Computed values

BaTiP2 (space group R-3m); LDA; atomic volume: 21 Å³/atom
AlScCu<sub>2</sub>Se<sub>4</sub> (space group I-42m), (001) biaxial strain, ε<sub>∥</sub> = +1.5%, ε<sub>⊥</sub> = 0; vdW-DF3-opt1; calculated E<sub>g</sub>: 1.1 eV
C40 chromium disilicide (space group P6<sub>2</sub>22), under 5 GPa; PET-OMat-S (machine-learned potential); κ<sub>l</sub>,avg (300 K): 23.34 W/m·K; lattice contribution to the thermal conductivity normal to the c axis at 300 K: 21.76 W/m·K; c-axis phonon thermal conductivity κ<sub>ph</sub> at T = 300 K: 26.49 W/m·K; average lattice thermal conductivity of the isotopically pure crystal at 300 K: 24.39 W/m·K [observed: CrSi2 (P6222) at ambient pressure: thermal conductivity 6 W/(m K) (ceramic, 298 K, pressed and sintered), thermal conductivity 10.5 W/(m K) (single crystal, in the basal plane, 300 K, less the electrons' part), thermal conductivity 14.5 W/(m K) (single crystal, along c, 300 K, less the electrons' part)]
CdCuAgGeSeS3 (space group P1, triclinic); SOGGA; formation energy referenced to the I-4 phases of AgCuCdGeSe<sub>4</sub> and AgCuCdGeS<sub>4</sub>: 2.140 meV atom⁻¹
CaCd2In (space group Fm-3m); PET-OMAD-S (machine-learned potential); G<sub>H</sub>: 10.79 GPa; isotropic Young's modulus in the Voigt–Reuss–Hill (VRH) scheme: 29.85 GPa; C<sub>11</sub>: 46.69 GPa; C<sub>12</sub>: 40.64 GPa; C<sub>44</sub>: 23.39 GPa; Poisson's ratio (Voigt–Reuss–Hill average): 0.383
Li3PTe4 (space group P-43m); PBEsol; K<sub>0</sub>: 7 GPa
YSc3As3S (space group Amm2); r2SCAN+rVV10 (remark: doubtful: it includes the strain energy of another functional's geometry); E<sub>form</sub>: -1.8 eV per atom
Zr<sub>2</sub>AuCd (space group P4mm); HSE06 (remark: doubtful: it includes the strain energy of another functional's geometry); E<sub>form</sub>: -0.3 eV per atom
Rb2In2As2O (space group C2/m); r²SCAN; m<sub>e</sub>*: 0.17 m0
NaHS (space group P21/m); DD-RSH-CAM; calculated E<sub>g</sub>: 5.6 eV
Ta2NbSi (space group Ama2); AM05; mean density of states in a window of roughly ±0.2 eV centred on E<sub>F</sub>: 1.094 states/eV per atom
AgTi<sub>5</sub> (space group P-6m2); rVV10 (remark: doubtful: it includes the strain energy of another functional's geometry); E<sub>form</sub>: 0.0 eV per atom
CdBeSe<sub>2</sub> (space group Cm); PBEsol (remark: without LO-TO splitting); ω<sub>max</sub>(Γ): 503 cm^-1
ZrOSe (space group P4/nmm); HSE06; atomic volume: 15 Å³/atom
GaAl2P3 (space group I-4m2), +2.4% uniaxial strain along [001]; HSE06; calculated E<sub>g</sub>: 2.2 eV
Ba<sub>2</sub>AgO<sub>4</sub> (space group I4/mmm); SevenNet-l3i5 (machine-learned potential); atomic volume: 17 Å³/atom
HfTa<sub>2</sub>W<sub>3</sub>C<sub>6</sub> (space group P4mm); r²SCAN; crystallographic density D<sub>x</sub>: 14.77 g/cc; nearest-neighbor distance averaged over all atoms: 2.195 Å; length of lattice vector a: 3.138 Å; c-axis length: 13.29 Å; ⟨d⟩ from the W site to its 6 NNs: 2.213 Å
Gd<sub>3</sub>ScN (space group Pm-3m); PBEsol; atomic volume: 23 Å³/atom
AgSbTe2 (space group R-3m); LDA; mean density of states in a window of roughly ±0.2 eV centred on E<sub>F</sub>: 0.261 states/eV per atom; average electron speed at the Fermi level: 7.513 10⁵ m/s
SnCdS<sub>2</sub> (space group P3m1); HSE06; atomic volume: 26 Å³/atom
BaSrMgMoO<sub>6</sub> (space group F-43m), under 20 GPa; CHGNet 0.3.0 (machine-learned potential); atomic volume: 12 Å³/atom
Hf<sub>2</sub>TiPt<sub>9</sub> (space group P-3m1), (0001) in-plane biaxial strain of -0.75%; PET-OMAD-S (machine-learned potential); strain-induced change in total energy: 2.519 meV atom⁻¹; average in-plane stress (σ<sub>xx</sub> + σ<sub>yy</sub>)/2 (tensile > 0): -3.583 GPa
Au4In7Sn (space group P-43m); r²SCAN (remark: doubtful); mean density of states in a window of roughly ±0.4 eV centred on E<sub>F</sub>: 0.311 states/eV per atom
MgSc<sub>3</sub>O (space group Pm-3m), [110], [001] shear strain component = +3%; PBEsol; mean density of states in a window of roughly ±0.2 eV centred on E<sub>F</sub>: 0.565 states/eV per atom; strain-induced change in total energy: 3.779 meV atom⁻¹; shearing stress: 2.288 GPa